RS-DDH run on Si2H2Cl4 (P21/c), +1.5% uniaxial strain along [001] finished: calculated minimum direct energy gap = 7.480 eV
TASK run on AlB₃N₄ (Amm2) finished: calculated minimum direct energy gap = 7.049 eV
DD-r2SCANH run on SiH4 (C2/c) finished: calculated minimum direct energy gap = 10.32 eV, median photon energy of the optical transitions = 12.55 eV
mBEEF run on SbSe₂ (C2/m) finished: calculated minimum direct energy gap = 1.084 eV
GLLB-SC run on wurtz-stannite AgCd₂GaS₄, -3% biaxial strain in the (001) plane finished: calculated minimum direct energy gap = 2.259 eV; vs experimental value: unstrained AgCd2GaS4 (Pmn21): band gap 2.28 eV (single crystal, 297 K, optical absorption edge)
DFT-HSE06 run on Sr3CaCd4O8 (Pm), on the lattice of Sr3CaZn4O8 finished: calculated minimum direct energy gap = 2.286 eV
DFT-HSE06 run on HgMg₂SSe₃Zn (Pm), at 2 GPa finished: calculated minimum direct energy gap = 1.949 eV, orientationally averaged effective hole mass (harmonic average) = 0.378 m_e
rVV10 run on C₆H₈N₂O₂ (P2₁/c), at 6 GPa finished: calculated minimum direct energy gap = 2.020 eV
HSE12s run on LaN₄Rb₂Re (I4̄) finished: calculated minimum direct energy gap = 2.936 eV
HSE06+D3(BJ) run on C10H8Br2Cl2N2Pt (P-1), at 1 GPa finished: calculated minimum direct energy gap = 3.249 eV
DFT-HSE06 run on bismuth oxyselenide (I4/mmm), +0.75% uniaxial strain along [100] finished: calculated minimum direct energy gap = 2.087 eV, orientationally averaged effective hole mass (harmonic average) = 0.456 m_e, total energy per atom referenced to zero strain = 0.427 meV/atom, σ (uniaxial, tension positive) = 0.983 GPa; vs experimental value: unstrained Bi2O2Se (I4/mmm): hole mass 0.3 m_e (single crystal, transverse, ARPES)
DFT-r2SCAN run on Al₇As₃Sb₄ (R3), on the lattice of Ga7As3Sb4 finished: calculated minimum direct energy gap = 2.047 eV
r2SCAN+D3(BJ) run on BS (Fmm2) finished: calculated minimum direct energy gap = 3.430 eV
DFT-HSE06 run on Mg₄SeSnTe₄ (Cm) finished: calculated minimum direct energy gap = 2.180 eV
DD-r2SCANH run on B2 barium sulfide, at 1.5 GPa finished: calculated minimum direct energy gap = 2.823 eV; vs experimental value: BaS (NaCl structure, Fm-3m) at ambient pressure: smallest direct gap 3.94 eV (2 K, at X)
MS2 run on KLiSe (P4/nmm) finished: calculated minimum direct energy gap = 3.252 eV
rMS-RPBEl run on RbSe₄TlY₂ (P6̄m2) finished: calculated minimum direct energy gap = 2.924 eV
DFT-r2SCAN run on Cd4As3P5 (P1) finished: calculated minimum direct energy gap = 1.776 eV
DFT-HSE06 run on H₆Pb₂Zn (P2₁/c) finished: calculated minimum direct energy gap = 2.255 eV, orientationally averaged effective hole mass (harmonic average) = 0.435 m_e
PBE0 run on Pb2ZrTiO6 (Pmm2), -0.75% biaxial strain in the (001) plane finished: calculated minimum direct energy gap = 4.344 eV
M05-2X run on C₃₂H₃₀O₈S₂ (P1̄), at 1.5 GPa finished: calculated minimum direct energy gap = 3.291 eV
DD-r2SCANH run on C26H26S2 (P-1), at 4 GPa finished: calculated minimum direct energy gap = 3.493 eV
DFT-HSE06 run on Al₂As₇B₃Ga₂ (R3m), at 10 GPa finished: calculated minimum direct energy gap = 1.077 eV
PBEsol+D3 run on C₂₆H₁₂F₆N₂S₄ (P1̄) finished: calculated minimum direct energy gap = 1.526 eV
DD-RSH-CAM run on niobium pentoxide (P1̄) finished: calculated minimum direct energy gap = 5.512 eV; vs experimental value: Nb2O5 (orthorhombic T-phase, Pbam): band gap 3.42 eV (powder, UV-vis spectroscopy)
DD-PBE0 run on indium beta-alumina (Al₁₁InO₁₇) finished: calculated minimum direct energy gap = 6.070 eV
HSE06+D3(BJ) run on BrHILa (P3m1) finished: calculated minimum direct energy gap = 4.346 eV
DD-r2SCANH run on B₂C₈HgN₈ (P3̄m1), on the lattice of ZnB2C8N8 finished: calculated minimum direct energy gap = 8.360 eV
DFT-HSE06 run on In₃S₄SbTe₂ (Cm) finished: calculated minimum direct energy gap = 2.326 eV
DFT-HSE06 run on CaGa4O7 (C2/c), +4.5% shear strain between [100] and [010] (remark: doubtful: the cell may not be fully relaxed) finished: calculated minimum direct energy gap = 4.433 eV
DSH run on CdI₆Mg₂ (C2/m), at 8 GPa finished: calculated minimum direct energy gap = 3.745 eV
SCAN run on silver gallium selenide (Ibam) finished: calculated minimum direct energy gap = 1.701 eV; vs experimental value: AgGaSe2 (I-42d): band gap 1.83 eV (direct)